DFT results

Compound; Space group; Case; Method; Result; expt.
HgSe2; Pa-3; (100) surface; r2SCAN+rVV10; surface energy 0.30 J/m²; -
Cu5FeSc5CrO13; P3m1; -; r2SCAN+U; heat of formation -2.53 eV/atom; -
iron disilicide; Pnma; (011) facet, nonmagnetic calculation; r²SCAN; WF 4.89 eV; FeSi2 (Cmce): work function = 4.7 eV (film, ultraviolet photoelectron spectroscopy)
NaV(SO4)F2; P21/c; -; r2SCAN+U; heat of formation -2.34 eV/atom; -